With PBE, we obtain for B2 FeCo [Pm-3m] an a-axis lattice constant of 2.842 angstrom, a density of 8.300 g/cm³ and a ⟨d<sub>NN</sub>⟩ of 2.462 angstrom. Experiment gives it a = 2.857 Å (CsCl type) and a density of 8.23 g/cm³ (wairauite, calculated from X-ray cell). With PBE, we obtain for a freestanding sheet of BiSbSeTe<sub>2</sub> an a-axis lattice constant of 4.284 angstrom, a b-axis length of 7.441 angstrom, a ⟨d<sub>NN</sub>⟩ of 2.994 angstrom and a thickness between the outermost atoms of 7.205 angstrom. Calculations on a freestanding sheet of WTaS<sub>3</sub>Se (uniaxial strain ε<sub>yy</sub> = -1%, y in-plane and ⊥ shortest lattice vector) with PBEsol yield an a-axis lattice constant of 3.271 angstrom, a b-axis length of 5.602 angstrom, a ⟨d<sub>NN</sub>⟩ of 2.433 angstrom, a thickness between the outermost atoms of 3.277 angstrom, a shortest W–neighbor distance in the first coordination shell of 2.399 angstrom and a longest center-to-vertex distance in the W coordination polyhedron of 2.537 angstrom. With PBE, we obtain for NiPtSi<sub>3</sub> [Pnma] an a-axis lattice constant of 15.10 angstrom, a b-axis length of 3.191 angstrom and a c-axis lattice parameter of 6.063 angstrom. With PBE, we obtain for NaMgAs [P4/nmm] (+1.2% biaxial strain in the (001) plane) an a-axis lattice constant of 4.472 angstrom, a c-axis lattice parameter of 7.122 angstrom, a density of 2.849 g/cm³, a ⟨d<sub>NN</sub>⟩ of 2.801 angstrom, a shortest Mg–neighbor distance in the first coordination shell of 2.712 angstrom and a longest center-to-vertex distance in the Mg coordination polyhedron of 2.712 angstrom. In experiments on unstrained NaMgAs (P4/nmm), a = 4.417, c = 7.13 Å (diffraction). With rev-vdW-DF2, we obtain for MoSeTe [P-3m1] (+1% biaxial strain in the (0001) plane) an a-axis lattice constant of 3.455 angstrom, a c-axis lattice parameter of 13.55 angstrom, a density of 7.174 g/cm³, a ⟨d<sub>NN</sub>⟩ of 2.614 angstrom, a shortest Mo–neighbor distance in the first coordination shell of 2.558 angstrom and a longest center-to-vertex distance in the Mo coordination polyhedron of 2.726 angstrom. With PBE, we obtain for Mo<sub>2</sub>WHfN<sub>4</sub> [P2/m] (at a pressure of 2 GPa) an a-axis lattice constant of 4.985 angstrom, a b-axis length of 2.915 angstrom, a c-axis lattice parameter of 5.771 angstrom, a density of 12.09 g/cm³, a ⟨d<sub>NN</sub>⟩ of 2.193 angstrom and a shortest N–neighbor distance in the first coordination shell of 2.178 angstrom. Calculations on Hf2Zr2SnO10 [R-3m] with PBEsol yield an a-axis lattice constant of 3.559 angstrom, a c-axis lattice parameter of 44.32 angstrom, a density of 8.383 g/cm³ and a ⟨d<sub>NN</sub>⟩ of 2.185 angstrom. With PBE, we obtain for Zn<sub>2</sub>NiPd [Pmmm] an a-axis lattice constant of 2.829 angstrom, a b-axis length of 3.324 angstrom, a c-axis lattice parameter of 5.650 angstrom, a density of 9.248 g/cm³, a ⟨d<sub>NN</sub>⟩ of 2.576 angstrom and a shortest Pd–neighbor distance in the first coordination shell of 2.650 angstrom. Calculations on Pt<sub>2</sub>SnS<sub>6</sub> [P-3m1] with PBE+D3(BJ) yield an a-axis lattice constant of 3.601 angstrom, a c-axis lattice parameter of 15.32 angstrom, a density of 6.766 g/cm³, a ⟨d<sub>NN</sub>⟩ of 2.453 angstrom, a shortest Sn–neighbor distance in the first coordination shell of 2.565 angstrom and a longest center-to-vertex distance in the Sn coordination polyhedron of 2.565 angstrom. Calculations on Al<sub>5</sub>CuNi<sub>2</sub>Ru<sub>2</sub> [P2/m] (+1.2% uniaxial deformation along [001]) with PBEsol yield an a-axis lattice constant of 6.362 angstrom, a b-axis length of 2.998 angstrom, a c-axis lattice parameter of 6.623 angstrom, a density of 6.818 g/cm³, a ⟨d<sub>NN</sub>⟩ of 2.517 angstrom and a shortest Al–neighbor distance in the first coordination shell of 2.478 angstrom. Calculations on Nb<sub>2</sub>O<sub>5</sub> (diniobium pentoxide) [Cmmm] (+1.2% uniaxial deformation along [100]) with PBE yield an a-axis lattice constant of 3.897 angstrom, a b-axis length of 13.09 angstrom, a c-axis lattice parameter of 3.879 angstrom, a density of 4.460 g/cm³, a ⟨d<sub>NN</sub>⟩ of 1.947 angstrom and a shortest Nb–neighbor distance in the first coordination shell of 1.911 angstrom. In the lab, unstrained Nb2O5 (phase not stated) shows a density of 4.47 g/cm³. Calculations on ZnMgF<sub>4</sub> [Cmmm] ((001)-plane biaxial strain: -2.25%) with LDA yield an a-axis lattice constant of 6.336 angstrom, a b-axis length of 6.366 angstrom, a c-axis lattice parameter of 3.117 angstrom, a density of 4.377 g/cm³, a ⟨d<sub>NN</sub>⟩ of 1.931 angstrom and a shortest Mg–neighbor distance in the first coordination shell of 1.913 angstrom. Calculations on Pt<sub>4</sub>Si<sub>3</sub>Ge [Pm] with r²SCAN yield an a-axis lattice constant of 5.671 angstrom, a b-axis length of 3.623 angstrom, a c-axis lattice parameter of 6.013 angstrom, a density of 12.60 g/cm³, a ⟨d<sub>NN</sub>⟩ of 2.427 angstrom and a cell angle beta (conventional cell) of 90.16 °. Calculations on CuAl [Pmmn] with PBE yield an a-axis lattice constant of 2.876 angstrom, a b-axis length of 3.684 angstrom, a c-axis lattice parameter of 5.174 angstrom, a density of 5.483 g/cm³, a ⟨d<sub>NN</sub>⟩ of 2.534 angstrom and a shortest Al–neighbor distance in the first coordination shell of 2.534 angstrom. Measurements on CuAl (η, C2/m) find a density of 5.31 g/cm³. Calculations on TaBiPb<sub>2</sub>O<sub>6</sub> [Amm2] ((001)-plane biaxial strain: +1.6%) with PBE yield an a-axis lattice constant of 8.240 angstrom, a b-axis length of 6.496 angstrom, a c-axis lattice parameter of 6.691 angstrom, a density of 8.349 g/cm³, a ⟨d<sub>NN</sub>⟩ of 2.089 angstrom and a shortest Ta–neighbor distance in the first coordination shell of 1.847 angstrom. Calculations on Hf<sub>3</sub>S<sub>4</sub>Se<sub>2</sub> [P-3m1] ((0001)-plane biaxial strain: +1%) with PBE+D3(BJ) yield an a-axis lattice constant of 3.674 angstrom, a c-axis lattice parameter of 17.52 angstrom, a density of 6.662 g/cm³, a ⟨d<sub>NN</sub>⟩ of 2.572 angstrom, a shortest Se–neighbor distance in the first coordination shell of 2.672 angstrom and a longest center-to-vertex distance in the Se coordination polyhedron of 2.672 angstrom. Calculations on SnZnO2 [P4mm] (at 2 GPa) with PBE+D3(BJ) yield an a-axis lattice constant of 3.881 angstrom, a c-axis lattice parameter of 11.80 angstrom, a density of 6.057 g/cm³ and a ⟨d<sub>NN</sub>⟩ of 2.103 angstrom. With PBEsol, we obtain for ZnY<sub>2</sub>Se<sub>4</sub> [P3m1] (at a pressure of 1.5 GPa) an a-axis lattice constant of 4.500 angstrom, a c-axis lattice parameter of 11.92 angstrom, a density of 4.440 g/cm³, a ⟨d<sub>NN</sub>⟩ of 2.546 angstrom and an average Zn-site bond length (4 nearest neighbors) of 2.579 angstrom. With PBEsol, we obtain for PdZrSi<sub>2</sub> [Pmn2<sub>1</sub>] (+1% uniaxial deformation along [001]) an a-axis lattice constant of 3.991 angstrom, a b-axis length of 5.823 angstrom, a c-axis lattice parameter of 5.325 angstrom, a density of 6.811 g/cm³, a ⟨d<sub>NN</sub>⟩ of 2.557 angstrom and a shortest Si–neighbor distance in the first coordination shell of 2.488 angstrom. With PBEsol, we obtain for HFeO<sub>2</sub> [P-1] (at a pressure of 6 GPa) an a-axis lattice constant of 3.036 angstrom, a b-axis length of 3.745 angstrom, a c-axis lattice parameter of 6.057 angstrom, a density of 4.427 g/cm³, a ⟨d<sub>NN</sub>⟩ of 1.554 angstrom and a shortest H–neighbor distance in the first coordination shell of 1.196 angstrom. In the lab, HFeO2 (goethite (α), Pnma) at ambient pressure shows a density of 4.3 g/cm³ (natural mineral). With PBE, we obtain for NbTaC<sub>2</sub> [P-6m2] an a-axis lattice constant of 3.144 angstrom, a c-axis lattice parameter of 10.73 angstrom, a density of 10.78 g/cm³, a ⟨d<sub>NN</sub>⟩ of 2.226 angstrom, a shortest Ta–neighbor distance in the first coordination shell of 2.192 angstrom and a longest center-to-vertex distance in the Ta coordination polyhedron of 2.318 angstrom. Calculations on MoTiS<sub>4</sub> [P-6m2] ((0001)-plane biaxial strain: +1.5%) with r2SCAN+D3(BJ) yield an a-axis lattice constant of 3.292 angstrom, a c-axis lattice parameter of 12.07 angstrom, a density of 3.987 g/cm³, a ⟨d<sub>NN</sub>⟩ of 2.426 angstrom, a shortest Ti–neighbor distance in the first coordination shell of 2.423 angstrom and a longest center-to-vertex distance in the Ti coordination polyhedron of 2.423 angstrom. With PBEsol, we obtain for Ti<sub>2</sub>Mo<sub>2</sub>Si<sub>3</sub>Ge [Pm] an a-axis lattice constant of 5.108 angstrom, a b-axis length of 2.951 angstrom, a c-axis lattice parameter of 7.863 angstrom, a density of 6.227 g/cm³, a ⟨d<sub>NN</sub>⟩ of 2.564 angstrom and a cell angle beta (conventional cell) of 90.00 °.